## BaMg2In2N4 (space group P-3m1)
r²SCAN results
cell volume per atom: 15.4 Å^3/atom

## LiNi2O4 (space group Imma)
r²SCAN+U results
heat of formation: -1.23 eV/atom

## beta-tellurium(IV) oxide
r²SCAN results
cell volume per atom: 15.9 Å^3/atom
measured: volume = 15.36 Å³/atom (diffraction)

## TiSi2N4 (space group R-3, no. 148)
r²SCAN results
cell volume per atom: 11.5 Å^3/atom

## AlTiTaN4 (space group C2/m, no. 12)
r²SCAN results
cell volume per atom: 10.9 Å^3/atom

## TiMoFe4 (space group F-43m), (311) surface
r²SCAN results
surface energy γ: 2.60 J m-2

## LaRh2 (space group P6/mmm, no. 191)
r²SCAN results
cell volume per atom: 22.0 Å^3/atom
measured: LaRh2 (Fd-3m): volume = 18.63 Å³/atom (diffraction)

## divanadium pentoxide (V2O5) (space group C2/m, no. 12)
GW (G₀W₀@r²SCAN) results
calculated band gap Eg: 3.15 eV
measured: V2O5 (orthorhombic layered (Pmmn)): optical gap = 2.38 eV (optical reflectance)

## Ti3AlN (space group Cmcm)
r²SCAN results
bulk modulus B: 156 GPa

## LaAg3SnO5 (space group P1, no. 1)
r²SCAN+rVV10 results
crystallographic density Dx: 7.30 g/cc
energy relative to competing phases: 45 meV atom⁻¹
cohesion energy: 4.76 eV/atom

## MnCo2AlGe2 (space group P-3m1, no. 164)
r²SCAN results
heat of formation: -0.12 eV/atom

## ScCo2Pt (space group P4mm)
r²SCAN results
cell volume per atom: 14.4 Å^3/atom

## NiFeGaO4 (space group Imma, no. 74)
PBEsol+DMFT at 600 K, paramagnetic results
maximum root-mean-square z component of the instantaneous local moment in DMFT: 4.77 Bohr magnetons
largest PM-state long-lived site magnetic moment along one axis calculated with DMFT: 4.75 Bohr magnetons
DMFT band gap in the paramagnetic phase: 4.2 eV

## V3Fe4Ga (space group Im-3m)
r²SCAN results
G: 74 GPa
Young's modulus of elasticity: 186 GPa

## Mn2Co3Be20Al5 (space group I-4m2, no. 119)
r²SCAN results
remark: the magnetic order is undecided
net magnetization: 0.13 μ_B/atom

## MnFe2IrB2 (space group I41md)
r²SCAN results
energy gain of the most stable altermagnetic configuration over the lowest non-altermagnetic one: -1.2 meV per magnetic atom

## Hf5MoN6 (space group C2/m)
r²SCAN results
bulk modulus B: 284 GPa

## NiIr (space group P4/mmm, no. 123)
r²SCAN results
calculated band gap Eg: 0.00 eV

## Hf3P2S3 (space group P21/m, no. 11)
a learned potential, on a structure that the potential relaxed and DFT didn't results
equilibrium volume V0 from ML force field relaxation only (no DFT relaxation): 20.25 Å^3/atom
energy of formation ΔEf from a machine-learned interatomic potential at the geometry optimized with that potential rather than DFT: -1.485 eV/atom
energy relative to competing phases from a machine-learning potential, on a geometry optimized with the potential but not with DFT: 100 meV atom⁻¹

## zinc blende gallium monoarsenide (space group F-43m, no. 216)
HSE results
calculated band gap Eg: 1.28 eV
measured: band gap = 1.4 eV (zincblende)

## MnGeTe3 (space group C2/m, no. 12)
r²SCAN results
crystallographic density Dx: 5.60 g/cc
energy relative to competing phases: 5 meV atom⁻¹
cohesion energy: 3.05 eV/atom
electronic density of states at the Fermi level N(EF): 0.41 per eV per atom

## Al3NTe3 (space group Imm2, no. 44)
r²SCAN+rVV10 results
heat of formation: -0.74 eV/atom

## Tl2Ba2GeSe5 (space group P21)
r²SCAN results
heat of formation: -1.19 eV/atom

## YPtB (space group P213, no. 198)
r²SCAN results
net magnetization: 0.00 μ_B/atom